We ran HSE06 on thallium monofluoride (TlF) (space group Pbcm) and found that its theoretical VBM–CBM gap is 4.18 eV.
We ran r2SCAN+U on Ni₃FeO₄ (space group C2/m) and found that its theoretical direct gap E_g^dir is 2.40 eV.
We ran r2SCAN on Na₂PtH₂ (space group Immm) and found that its electrical resistivity due to phonon scattering at room temperature in the direction of highest conductivity, calculated with r²SCAN is 24.43 μΩ cm, its ρ_max/ρ_min over crystal directions in r2SCAN is 17.12, its phonon-limited resistivity at 77 K from the Ziman formula (r2SCAN) is 6.80 μΩ cm, its temperature coefficient of resistivity (TCR) due to electron-phonon scattering at room temperature, calculated with r2SCAN is 0.388 % per K, its Drude relaxation time at room temperature is 55.8 fs and its Drude plasma frequency calculated with r2SCAN is 1.57 eV.
We ran r2SCAN on Pb₂ZnTeO₆ (space group R3) and found that its calculated density is 9.01 g cm⁻³, its energy relative to competing phases is 33 meV/atom and its energy of cohesion is 3.94 eV per atom.
When hafnium oxysulfide (HfOS) (space group P2₁3) is calculated with r2SCAN+rVV10, the maximum phonon frequency ω_max at the Gamma point (no NAC) is 605 cm⁻¹, the frequency of the most intense Raman mode in the 120–400 cm⁻¹ range is 318 cm⁻¹, the differential Raman cross-section per unit volume of the most intense peak between 120 and 400 cm⁻¹ is 314.9 10⁻⁹ per cm and steradian, the total Raman scattering efficiency in the 120–400 cm⁻¹ range (excluding LO modes) is 759.5 10⁻⁹ per cm and steradian and the integrated intensity of the strongest Raman peak between 120 and 400 cm⁻¹ relative to the whole spectrum is 26 %.
When MgZnO₂ (space group I4₁/amd) is calculated with PBE, the net spin moment is 0.00 μB per atom.
We ran the Bethe-Salpeter equation (on r2SCAN's bands) on dipotassium trisulfide (K₂S₃) (space group Cmc2₁) and found that its lowest singlet exciton binding energy from the Bethe–Salpeter equation is 0.850 eV, its E(first bright exciton) − E(S_1) is 717 meV, its energy spacing from the lowest singlet exciton (S_1) to the first nondark one is 0.000 meV and its exciton singlet–triplet splitting is 446.2 meV.
We ran r2SCAN+rVV10 on NaIrS₂ (space group P3̄m1) and found that its static dielectric constant κ is 10.4.
We ran r2SCAN on PdAl₅ (space group I4/mcm) and found that its theoretical VBM–CBM gap is 0.00 eV.
We ran derived from HSE06 and from r2SCAN's bands fitted to HSE06's (with spin-orbit coupling) on potassium plumbite (K₂PbO₂) (space group P1̄) and found that its theoretical band gap with SOC is 2.72 eV.
We ran r2SCAN, from the elastic constants on GaRhO₃ (space group P6₃/mmc) and found that its compressional wave speed in the polycrystal is 7.27 km/s, its v_t (polycrystal) is 3.87 km/s and its elastic Debye temperature is 589 K.
When Lu₂CdZn (space group Fm3̄m) is calculated with r2SCAN, the formation energy per atom is -0.33 eV per atom.
We ran r2SCAN+rVV10 on CaTeI (space group P2₁/c) and found that its atomic volume is 32.8 Å³/atom.
We ran r2SCAN on Th₂SnO₂ (space group I4/mmm) and found that its theoretical VBM–CBM gap is 0.00 eV.
When D023 Pd₃In (pair: In Pd) is calculated with a learned potential, in random cells that it relaxed and DFT didn't, the MLIP ordering energy is 137 meV/atom.
We ran r2SCAN on ScFe₄Si₂ (space group Pnnm) and found that its formation energy per atom is -0.39 eV per atom.
We ran r2SCAN on Lu2NiPd (space group P4/mmm) and found that its formation energy per atom is -0.67 eV per atom.
We ran PBEsol on WRe4N (space group P3m1) and found that its intrinsic resistivity at 300 K is 31.7 μΩ cm.
We ran r2SCAN on NaCrSnS4 (space group Pm) and found that its hole effective mass in the heaviest direction is 31.26 m0, its energy separation between the highest and second-highest valence bands at the VBM k-point is 0.20 eV, its closest approach in energy of the next band to the lowest conduction band in the vicinity of the CBM is 0.85 eV and its minimum splitting between the top two valence bands near the VBM is 0.09 eV.
We ran HSE06 on ZrTiTe₄ (space group P2/m) and found that its theoretical VBM–CBM gap is 0.00 eV.
When Li₃Sc(BO₃)₂ (space group P3̄) is calculated with r2SCAN, the atomic volume is 9.4 Å³/atom. Experiment gives Li3Sc(BO3)2 (P21/c) a volume of 9.69 Å³/atom (293 K, diffraction).
We ran r2SCAN on beryllium diboride (BeB₂) (space group P6₃mc) and found that its net spin moment is 0.00 μB per atom.
We ran DD-r2SCANH with spin-orbit coupling on silver sulfocyanide (AgSCN) (space group R3m) and found that its theoretical VBM–CBM gap is 4.61 eV. Experiment gives AgSCN (C2/c) a band gap of 3.4 eV (powder, nanostructure, diffuse reflectance).
When K₂RhInH₆ (space group Fm3̄m) is calculated with a calculation of effective masses (r2SCAN on HSE06's structure, without spin-orbit coupling), the avg. m_h* is 0.12 m0, the DOS effective mass of electrons m_de is 4.44 m0, the smallest principal value of the conduction-band effective mass tensor is 0.28 m0, the effective electron mass m_n* in the direction of largest mass is 0.28 m0, the CB to CB+1 separation ΔE at the CBM k-point is 0.96 eV and the valence-band DOS effective mass is 0.38 m0.
We ran r2SCAN on Ca₂YOF₅ (space group Imm2) and found that its net spin moment is 0.00 μB per atom.
We ran r2SCAN on Th3C2As (space group Fddd) and found that its formation energy per atom is -0.77 eV per atom.
When GeIBr (space group Pmmn) is calculated with r2SCAN+D4, the calculated density is 4.69 g cm⁻³.
When tetragonal hafnium(IV) oxide is calculated with r2SCAN, the elastic shear modulus is 63.8 GPa and the tensile modulus is 173 GPa. When HfO2 (P21/c) is measured, the shear modulus is 109.2 GPa (powder, sonic resonance at room temperature). When HfO2 (monoclinic, P21/c) is measured, the Young's modulus is 246 GPa (ceramic, 298 K).
When MoO₂(OH) (space group P1) is calculated with r2SCAN+rVV10, the atomic volume is 10.4 Å³/atom.
We ran r2SCAN+rVV10 with independent particles and G0W0's gap, where absorption reaches 1 per μm on MgTiCl₆ (space group R3̄) (remark: by direct transitions alone, 0.10 eV above the indirect gap) and found that its E(α = 1 μm⁻¹) is 3.88 eV.
When Hf3Bi (space group I4/mmm) is calculated with r2SCAN, the formation energy per atom is -0.04 eV per atom.
When CsF (space group P63/mmc) is calculated with r2SCAN, the atomic volume is 27.3 Å³/atom. Measurements on CsF (Fm-3m) find a volume of 27.11 Å³/atom (diffraction).